DFT results

lithium calcium bismuth oxide (LiCa₂BiO) (No. 123) by MACE-MPA-0 (machine-learned potential) -> bulk modulus 50 GPa
Hf₂ZrSe₄Te₂ (No. 156), at 3 GPa by r2SCAN+rVV10 -> change in volume -7.436 %
HfZnNiAl intermetallic (No. 216) by HSE06 -> calculated band gap 0.00 eV
hexagonal diamond Si (P63/mmc) by r²SCAN (remark: without LO-TO splitting) -> top optical phonon 514 cm-1; vs experiment: highest zone-centre phonon = 516 cm⁻¹ (4-layer polytype, powder, Raman at room temperature)
sodium strontium silver chloride (NaSr₂AgCl₆) (No. 146) by r²SCAN -> volume 28.3 Å³/atom
VPd intermetallic (No. 51), +0.75% uniaxial strain parallel to [100] by AM05 -> density of states within about 0.2 eV of the Fermi level 1.238 states/eV per atom, mean Fermi velocity 2.725 10⁵ m/s, energy relative to the unstrained cell 0.686 meV/atom, uniaxial stress, positive in tension 2.178 GPa
lithium sodium indium chloride (Li₂NaInCl₆) (No. 146), in the Li₂AgInCl₆ lattice by DD-r2SCANH -> calculated smallest direct gap 7.020 eV
In₄AlP₂Sb₃ (No. 160) by r²SCAN (remark: without LO-TO splitting) -> top optical phonon 418 cm-1